DFT results

SCAN gives TbAg2Ga in Fm-3m (-2.4% uniaxial strain along [001]) a magnetic moment of 1.5 μB per atom.
DFT-PBEsol predicts that Sn₂SeS₃ in R3̄m, no. 166 has a calculated band gap of 0.6 eV.
DFT-PBE gives GaAlN2 in P3m1 (P3m1 order with 33% unlike pairs) a lattice constant a of 3.172 Å, a lattice constant c of 15.42 Å, a density of 4.624 g/cm³ and a mean distance to the nearest neighbour of 1.924 Å.
r2SCAN+SOC predicts that InBiS2 in P-6m2 has a volume of 29 Å³ per atom.
DFT-PBE gives TaZrC₂ in P4/mmm, no. 123 (on the lattice of TaNbC2) a mean distance to the nearest neighbour of 2.237 Å and a mean distance from the Zr site to its 6 nearest neighbours of 2.239 Å.
DFT-PBEsol gives MnFe₂Ni₃ in P2/m, no. 10 a density of states within about 0.2 eV of the Fermi level of 1.008 states/eV per atom, a spin polarisation near the Fermi level of 20.62 % and a largest spin moment on one atom of 2.458 μB.
DFT-PBEsol predicts that Ca₂ZnN₂ in I4/mmm, no. 139 (+1.2% uniaxial strain along [110]) has a calculated band gap of 0.7 eV. In the lab, unstrained Ca2ZnN2 (crystalline Ca2ZnN2, I4/mmm) shows a band gap of 1.6 eV (powder).
PET-OMAD-S (machine-learned potential) predicts that Ba2BiNbO6 in P4/mmm (at 4 GPa) has a volume of 15 Å³ per atom.
PET-OMAD-S (machine-learned potential) predicts that InAl₂Sb₃ in P3m1, no. 156 (+1% uniaxial strain along [1-100]) has a volume of 31 Å³ per atom.
MACE-MPA-0 (machine-learned potential) predicts that rutile-type calcium bromide (at 2 GPa) has a volume of 32 Å³ per atom. In experiments on CaBr2 (Pnnm) at ambient pressure, the volume is 32.74 Å³/atom (diffraction).
DFT-PBEsol gives Bi₂Ga₂AlN₅ in I4̄m2, no. 119 a volume of 14 Å³ per atom.
MS2 predicts that L11 PtAg has a density of states within about 0.2 eV of the Fermi level of 0.410 states/eV per atom and a mean Fermi velocity of 8.255 10⁵ m/s.
PBE+D3 predicts that Ge₅Sn₃ in P3m1, no. 156 (-1% biaxial strain in the (11-20) plane) has a volume of 28 Å³ per atom.
PBE+D3(BJ) predicts that WSTe in P6̄m2, no. 187 (P3m1 order with 30% unlike pairs) has an energy relative to the P-3m1 order with 10% unlike pairs of 4.713 meV/atom.
DFT-PBEsol predicts that YScIn₂N₄ in Cm, no. 8 (+4.5% shear strain between [001] and [010]) (remark: doubtful) has a hole mass (harmonic mean over directions) of 0.552 m_e.
DFT-PBEsol gives SiGe in Imm2 (-0.5% biaxial strain in the (010) plane) (remark: doubtful: the gap is so narrow that the bands may be inverted) an electron effective mass of 0.26 electron masses.